Simulation summary

Compound	Space group	Case	Theory	Remark	Result	lab value
ordered Hf0.5Zr0.5NI	R3m, rhombohedral	two-dimensional crystal, 2L	r²SCAN+rVV10	doubtful	ionization energy 5.21 eV	-
strontium lanthanum palladium arsenide SrLaPd4As4	C2/m, monoclinic	(0 1 0) surface, 8.6 Å thin film	PBEsol	-	work function 3.89 eV	-
antifluorite diiridium phosphide	-	Se_{P} defect, substituted fraction x = 1/8	PBE	-	substitution energy 2.87 eV	-
ScIn2Al3N6	P31m	-	PET-OMAD-S (machine-learned potential)	-	volume 12.7 Å³/atom	-
RuRhCo2	P4/mmm	(110) surface, 3.7 Å film	PBE	-	density of states within about 0.2 eV of the Fermi level 1.677 states/eV per atom; spin polarisation near the Fermi level -11.81 %; largest spin moment on one atom 1.665 μB	-
Tl5RbCl5Br	Pmmm, orthorhombic	V_{Cl}× defect (site 1 of 3), 24-site supercell	r2SCAN	doubtful	net spin moment of the cell 0.111 μB; largest spin moment on one atom 0.006 μB	-
ordered BiSbSe0.5S1.5Te	-	V_{S}× defect (site 1 of 3) in a sheet, 20-site supercell	WC	-	calculated widest gap near the Fermi level 0.481 eV; calculated gap between filled and empty levels 0.481 eV	-
In4AlGa3S3Se5	Pm	-	PET-OMAD-S+D3(BJ) (machine-learned potential)	-	volume 24.2 Å³/atom	-
ordered Sb2S0.5SeTe1.5	Cm, monoclinic	-	PET-MAD-S 1.6+D3(BJ) (machine-learned potential)	-	bulk modulus 29 GPa	-
Ta2Nb2CN3	P3m1, trigonal	-	PBE	-	density of states within about 0.2 eV of the Fermi level 0.345 states/eV per atom	-
β-silicon nitride (0001)	-	7.3 Å thin film	PBE+D3(BJ)	-	electron affinity 3.88 eV	Si3N4 (amorphous): electron affinity = 2.1 eV
ordered WGe0.5Si1.5	Amm2, orthorhombic	Ge_{Si}× defect (next to 3 Ge, 2 Si and 5 W), relative to the pure elements, supercell of 36 atoms	LAK	doubtful: it includes the strain energy of another functional's geometry	formation energy 0.70 eV	-
ruthenium diboride (1 0 0)	Pmmn, orthorhombic	5.7 Å thin film	PBEsol	-	surface energy 2.88 J/m2	-
Nb5Se2S2	C2/m	-	WC	-	density of states within about 0.2 eV of the Fermi level 0.525 states/eV per atom	-
intermetallic RuIr	R-3m, rhombohedral	Pt_{Ru} defect, substituted fraction x = 1/16	PBEsol	-	substitution energy -0.05 eV	-
palladium nickel germanide PdNiGe2	Pmc2_1, orthorhombic	(0 1 0) surface, 6.0 Å thin film	PBEsol	-	surface energy 1.66 J/m2	-
hafnium tantalum silicide HfTa2Si6	-	(001) slab, ~13 Å slab cut parallel to {0001} of the hexagonal parent structure, with Sn occupying the outermost Si sites	PBE	doubtful	density of states within about 0.2 eV of the Fermi level 0.451 states/eV per atom	-
NiAs-type SnCu	P63/mmc	neutral Sn-on-Cu antisite, 32-atom cell, Cu-rich	MACE-MPA-0 (machine-learned potential)	-	formation energy 0.82 eV	-
Y2GeI2	R-3m, rhombohedral	two-dimensional crystal, 3L	r²SCAN0	-	calculated smallest direct gap 1.857 eV	-
intermetallic LaAu	Cmcm, orthorhombic	K_{La} defect, substituted fraction x = 1/12	PBEsol	-	substitution energy 1.62 eV	-
strontium aluminum tin hydride SrAlSnH	P3m1, trigonal	P_{Sn} defect, substituted fraction x = 1/9	PET-OMat-S (machine-learned potential)	-	substitution energy -0.56 eV	-
ordered Ge0.25Si0.75	P3m1, trigonal	V_{Si}× defect (site 6 of 12), 48-site supercell	PBEsol	doubtful	net spin moment of the cell 0.369 μB; largest spin moment on one atom 0.025 μB	-
PtSeTe	P3m1	neutral Se-on-Te antisite, 27-atom cell	PBE	doubtful	density of states within about 0.4 eV of the Fermi level 0.320 states/eV per atom	-
intermetallic Ni3Fe	I4/mmm, tetragonal	-	LDA	-	net magnetic moment 1.08 μB/atom	Ni3Fe (Pm-3m): saturation moment per atom = 1.183 μB (magnetic induction)